1. δ-vanadium mononitride, pressure: 4 GPa: GW (G₀W₀@PBEsol) calculated band-gap energy 0.00 eV; vs observed: VN (NaCl type, Fm-3m) at ambient pressure: band gap = 0 eV (a metal, no gap)
2. tetragonal Sr5Cd (space group P4/mmm, tetragonal): DFT (LDA) formation energy -0.11 eV per atom
3. monoclinic Ge2HfZrO6 (space group Pm, monoclinic): DFT-r2SCAN calculated band-gap energy 3.94 eV
4. Y3Ga2SnGe (space group Cm): DFT-HSE06 average volume per atom 23.4 Å³ per atom
5. cubic Cd3MgO (space group Pm-3m, cubic): r2SCAN+rVV10 average volume per atom 19.7 Å³ per atom
6. triclinic C9H5N (space group P-1, triclinic), pressure: 2 GPa: optB88-vdW calculated lowest direct bandgap 2.823 eV
7. rhombohedral V2CrGaO6 (space group R3, rhombohedral): PET-OMat-S (machine-learned potential) C44 79.02 GPa, VRH Poisson's ratio 0.326, longitudinal sound velocity vl (polycrystalline) 7.685 km/s, aggregate shear-wave velocity VS 3.909 km/s, Debye temperature derived from elastic moduli 595.6 K
8. triclinic C6H2B2Cl2Se4 (space group P-1, triclinic), (001) in-plane biaxial strain of -2%: HSE06+D3(BJ) effective mass of electrons 1.15 m_e
9. MgTeMoO6 (space group P21212), +2% biaxial strain in the (001) plane: DFT-HSE06 calculated band-gap energy 4.24 eV
10. Pb4Fe3O8Br (space group P4/mmm), at 3 GPa: DFT-HSE06 highest spin magnetic moment among all atomic sites 4.280 Bohr magnetons; vs observed: Pb4Fe3O8Br (P4/mmm) at ambient pressure: ordered moment = 4.01 μB (for Fe, 10 K, neutron powder diffraction)
11. tetragonal AgCu2Al (space group P4/mmm, tetragonal): MACE-MPA-0 (machine-learned potential) compression modulus 120 GPa
12. 4H-elemental silver, under uniaxial strain of +1% in the [11-20] direction: MACE-MPA-0 (machine-learned potential) strain energy 0.381 meV per atom, longitudinal stress in uniaxial tension (+) or compression (−) 0.652 GPa